Calculations on tetragonal CaHfNi2 (P4/mmm) with DFT-r2SCAN yield an average DOS within approximately ±0.2 eV of the Fermi level of 0.611 states/eV per atom, an average electron speed at the Fermi level of 4.342 10⁵ m/s, a direction-averaged Drude plasma frequency of 4.619 eV, an intraband plasma energy for polarisation parallel to the basal plane of 4.942 eV, an intraband plasma energy for polarisation parallel to the c axis of 3.896 eV and a ρ × λ (directional average) of 11.99 10⁻¹⁶ Ω m².
With DFT-HSE06, we obtain for ReIr3 (P63/mmc) a calculated bandgap energy of 0.0 eV.
With SevenNet-l3i5 (machine-learned potential), we obtain for Cr4AlInB4 (C2/m) an enthalpy of formation of -0.4 eV atom⁻¹.
In the lab, unstrained SiC (4H, P63mc) shows a band gap of 3.27 eV (298 K). Calculations on trigonal SiC (P3m1) (+1.5% uniaxial strain along [11-20]) with DFT-r2SCAN yield a calculated bandgap energy of 2.0 eV.
Calculations on tetragonal PbTiO3 (P4mm) (+4.5% biaxial strain in the (110) plane) with MACE-MPA-0 (machine-learned potential) (remark: doubtful: it relaxed to a cell whose proportions differ from the given one's by over 8%) yield an E_strain of 28.52 meV per atom and a ⟨σ_∥⟩ (tension positive) of 6.534 GPa.
With DFT (LDA), we obtain for orthorhombic ScIn2AlN4 (Cmmm) (-3% uniaxial strain along [001]) an E_strain of 11.59 meV per atom and a uniaxial normal stress (compression negative) of -11.30 GPa.
In experiments on unstrained PbCl2 (Pnma), the volume is 25.91 Å³/atom (diffraction). Calculations on monoclinic PbCl2 (P21/m) (+1.5% biaxial strain in the (100) plane) with DFT-r2SCAN yield an atomic volume of 30 Å³ per atom.
Calculations on rhombohedral HfSn2Te6 (R-3) (at 2 GPa) with r²SCAN+D3(BJ)-ATM yield an average DOS within approximately ±0.2 eV of the Fermi level of 0.587 states/eV per atom.
Calculations on tetragonal Y2CuZnAs2O2 (P-4m2) (+2.4% biaxial strain in the (110) plane, other dimensions held) with DFT-r2SCAN (remark: without LO-TO splitting) yield an ω_max(Γ) of 527 cm⁻¹.
Calculations on rhombohedral MgCdSeTe (R3m) with MS0 yield a hole effective mass (harmonic mean over directions) of 0.291 mₑ.
Calculations on orthorhombic In2Ga3P3Te3 (Pmm2) with MACE-MPA-0 (machine-learned potential) yield a min. optical phonon freq. at Γ (imag. as negative) of 32.62 cm⁻¹.
Calculations on orthorhombic BaCaPd4Zn4 (Cmmm) with DFT-PBEsol yield a mean Ba–neighbor distance (16 nearest neighbors) of 3.366 Å.